First-principles data

Q: What does r2SCANh give for the silver ruthenium oxide Ag2Ru2O7 (Fd-3m) (remark: the magnetic order is undecided)?
A: The site magnetic moment (max.) is 1.47 μB and the net magnetization is 0.37 T.

Q: What does DFT-r2SCAN give for the strontium lanthanum germanide Sr2La3Ge3 (P6_3/mcm)?
A: The site magnetic moment (max.) is 0.07 μB, the net magnetization is 0.00 T and the magnitude of the spin polarization at the Fermi level is 0.00 %.

Task: estimate the DFT-r2SCAN result for the hafnium cobalt silicide Hf3CoSi3 (C2/m).
Answer: site magnetic moment (max.) 0.80 μB, net magnetization 0.00 T, magnitude of the spin polarization at the Fermi level 0.00 % and energy of the lowest non-ferromagnetic order relative to the ferromagnetic state -12 meV per magnetic atom

Task: estimate the r2SCAN+U+rVV10 result for the copper oxide Cu11O12 (P-1).
Answer: site magnetic moment (max.) 0.63 μB, net magnetization 0.00 T, magnitude of the spin polarization at the Fermi level 0.00 % and energy of the lowest non-ferromagnetic order relative to the ferromagnetic state -31 meV per magnetic atom

Task: estimate the DFT-r2SCAN result for AgSc15O16(SeO3)8 (P1) (remark: the magnetic order is undecided).
Answer: site magnetic moment (max.) 0.72 μB, net magnetization 0.03 T and energy of the lowest non-ferromagnetic order relative to the ferromagnetic state 0.0 meV per magnetic atom

Q: What does DFT-r2SCAN give for CaFeSiO5 (C2/c)?
A: The site magnetic moment (max.) is 2.98 μB, the net magnetization is 0.00 T and the energy of the lowest non-ferromagnetic order relative to the ferromagnetic state is -44 meV per magnetic atom.

Task: estimate the DFT-r2SCAN result for the zirconium indium carbide Zr6In2C (Fm-3m).
Answer: site magnetic moment (max.) 0.13 μB, net magnetization 0.15 T, magnitude of the spin polarization at the Fermi level 47 % and energy of the lowest non-ferromagnetic order relative to the ferromagnetic state 10 meV per magnetic atom

Task: estimate the DFT-r2SCAN result for Cu16Ta3Nb12WO48 (P2).
Answer: site magnetic moment (max.) 0.06 μB, net magnetization 0.01 T, magnitude of the spin polarization at the Fermi level 82 % and energy of the lowest non-ferromagnetic order relative to the ferromagnetic state 6 meV per magnetic atom

Q: What does r2SCAN+U give for the copper magnesium nickel oxide CuMg8Ni15O24 (Cmm2) (remark: the magnetic order is undecided)?
A: The site magnetic moment (max.) is 1.67 μB and the net magnetization is 0.03 T.

Task: estimate the DFT-r2SCAN result for Ti2BO (Cmcm) (remark: the magnetic order is undecided).
Answer: site magnetic moment (max.) 0.30 μB, net magnetization 0.00 T, magnitude of the spin polarization at the Fermi level 0.00 % and energy of the lowest non-ferromagnetic order relative to the ferromagnetic state -1 meV per magnetic atom

Task: estimate the r2SCAN+rVV10 result for AgCrSe2 (silver chromium diselenide) (R3m).
Answer: site magnetic moment (max.) 2.91 μB, net magnetization 0.00 T and energy of the lowest non-ferromagnetic order relative to the ferromagnetic state -2 meV per magnetic atom
Measurements on AgCrSe2 (R3m) find an ordered moment of 2.53 μB (for Cr, at 1.5 K, by neutron diffraction, on a powder) and a saturation moment per atom of 0.7 μB (hexagonal delafossite-type, polar R3m, single crystal, in a saturating field, pulsed-field magnetization).

Q: What does DFT-r2SCAN give for Ba2Gd2Co6B6Br (P4/nmm) (remark: the magnetic order is undecided)?
A: The site magnetic moment (max.) is 7.05 μB, the net magnetization is 0.00 T, the magnitude of the spin polarization at the Fermi level is 0.00 % and the energy of the lowest non-ferromagnetic order relative to the ferromagnetic state is -9 meV per magnetic atom.

Task: estimate the DFT-r2SCAN result for Mn2GaO6 (Pnnm) (remark: the magnetic order is undecided).
Answer: site magnetic moment (max.) 2.24 μB, net magnetization 0.00 T, magnitude of the spin polarization at the Fermi level 0.00 % and energy of the lowest non-ferromagnetic order relative to the ferromagnetic state -4 meV per magnetic atom

Q: What does DFT-r2SCAN give for the strontium nickel oxide Sr18Ni9O35 (Immm) (remark: the magnetic order is undecided)?
A: The site magnetic moment (max.) is 0.70 μB, the net magnetization is 0.04 T, the magnitude of the spin polarization at the Fermi level is 6 % and the energy of the lowest non-ferromagnetic order relative to the ferromagnetic state is 0.0 meV per magnetic atom.

Q: What does DFT-r2SCAN give for Fe6Ga2Al (C2/m)?
A: The site magnetic moment (max.) is 2.70 μB, the net magnetization is 1.57 T, the magnitude of the spin polarization at the Fermi level is 12 % and the energy of the lowest non-ferromagnetic order relative to the ferromagnetic state is 66 meV per magnetic atom.

Q: What does r2SCAN+U give for NaFe(CO3)(SeO3) (R3)?
A: The site magnetic moment (max.) is 4.02 μB, the net magnetization is 0.00 T and the energy of the lowest non-ferromagnetic order relative to the ferromagnetic state is -12 meV per magnetic atom.

Task: estimate the r2SCAN+U+rVV10 result for CuPd(HCO3)(NO3)3 (P2_1) (remark: the magnetic order is undecided).
Answer: site magnetic moment (max.) 0.70 μB, net magnetization 0.05 T and energy of the lowest non-ferromagnetic order relative to the ferromagnetic state 0.0 meV per magnetic atom

Task: estimate the r2SCANh result for Ag8MnGa6GeO8S8 (P1) (remark: the magnetic order is undecided).
Answer: site magnetic moment (max.) 4.06 μB, net magnetization 0.10 T and energy of the lowest non-ferromagnetic order relative to the ferromagnetic state 0.0 meV per magnetic atom

Task: estimate the r2SCAN+U result for YNiO3 (yttrium nickelate) (R-3).
Answer: site magnetic moment (max.) 1.47 μB, net magnetization 0.22 T and energy of the lowest non-ferromagnetic order relative to the ferromagnetic state 27 meV per magnetic atom
Experimentally, YNiO3 (monoclinic distorted perovskite, insulating state, P21/c) has an ordered moment of 1.4 μB (powder, for Ni).

Q: What does r2SCAN+U+rVV10 give for Cr9Si2O15(CH3)2(BO3) (P-3)?
A: The site magnetic moment (max.) is 2.40 μB, the net magnetization is 0.00 T and the energy of the lowest non-ferromagnetic order relative to the ferromagnetic state is -90 meV per magnetic atom.

Task: estimate the DFT-r2SCAN result for the cerium praseodymium fluoride CePrF6 (P321) (remark: 4f moments left out; the magnetic order is undecided).
Answer: site magnetic moment (max.) 0.95 μB, net magnetization 0.11 T and energy of the lowest non-ferromagnetic order relative to the ferromagnetic state 0.0 meV per magnetic atom

Q: What does DFT-r2SCAN give for the nickel platinum oxide Ni5PtO8 (P4_332)?
A: The site magnetic moment (max.) is 1.69 μB, the net magnetization is 0.00 T and the energy of the lowest non-ferromagnetic order relative to the ferromagnetic state is -205.7 meV per magnetic atom.

Task: estimate the DFT-r2SCAN result for the yttrium nickel silicide YNi11Si (C2/m).
Answer: site magnetic moment (max.) 0.65 μB, net magnetization 0.39 T, magnitude of the spin polarization at the Fermi level 62 % and energy of the lowest non-ferromagnetic order relative to the ferromagnetic state 20 meV per magnetic atom

Q: What does DFT-r2SCAN give for the Ni-Rh compound Ni3Rh (Pm-3m)?
A: The site magnetic moment (max.) is 0.97 μB, the net magnetization is 0.89 T, the magnitude of the spin polarization at the Fermi level is 75 % and the energy of the lowest non-ferromagnetic order relative to the ferromagnetic state is 75.5 meV per magnetic atom.

Q: What does r2SCAN+rVV10 give for the bismuth selenide Bi7Se11 (P-3m1) (remark: the magnetic order is undecided)?
A: The site magnetic moment (max.) is 0.12 μB, the net magnetization is 0.01 T and the magnitude of the spin polarization at the Fermi level is 16 %.

Q: What does DFT-r2SCAN give for the lithium cobalt nitride Li5CoN3 (C2/m)?
A: The site magnetic moment (max.) is 2.42 μB, the net magnetization is 0.00 T and the energy of the lowest non-ferromagnetic order relative to the ferromagnetic state is -158 meV per magnetic atom.

Q: What does DFT-r2SCAN give for Co4GeB (Pnma) (remark: the magnetic order is undecided)?
A: The site magnetic moment (max.) is 1.46 μB, the net magnetization is 0.00 T, the magnitude of the spin polarization at the Fermi level is 0.00 % and the energy of the lowest non-ferromagnetic order relative to the ferromagnetic state is -2 meV per magnetic atom.

Q: What does DFT-r2SCAN give for the Mn-Fe-Al compound MnFeAl12 (Amm2)?
A: The site magnetic moment (max.) is 1.01 μB, the net magnetization is 0.00 T and the magnitude of the spin polarization at the Fermi level is 0.00 %.

Q: What does r2SCAN+rVV10 give for SrFe2OS2 (Pmmn)?
A: The site magnetic moment (max.) is 2.91 μB, the net magnetization is 0.00 T and the energy of the lowest non-ferromagnetic order relative to the ferromagnetic state is -81 meV per magnetic atom.
In experiments on it, the ordered moment is 3.31 μB (for Fe, 10 K, neutron powder diffraction).

Q: What does DFT-r2SCAN give for EuCo5 (P6/mmm)?
A: The site magnetic moment (max.) is 6.73 μB, the net magnetization is 0.21 T, the magnitude of the spin polarization at the Fermi level is 76 % and the energy of the lowest non-ferromagnetic order relative to the ferromagnetic state is -91.2 meV per magnetic atom.

Task: estimate the DFT-r2SCAN result for the chromium rhenium boride Cr4ReB3 (I4/mcm).
Answer: site magnetic moment (max.) 1.50 μB, net magnetization 0.00 T, magnitude of the spin polarization at the Fermi level 0.00 % and energy of the lowest non-ferromagnetic order relative to the ferromagnetic state -61 meV per magnetic atom

Task: estimate the DFT-HSE06 result for the magnesium nickel oxide MgNiO2 (P4/m).
Answer: site magnetic moment (max.) 1.70 μB, net magnetization 0.00 T and energy of the lowest non-ferromagnetic order relative to the ferromagnetic state -88 meV per magnetic atom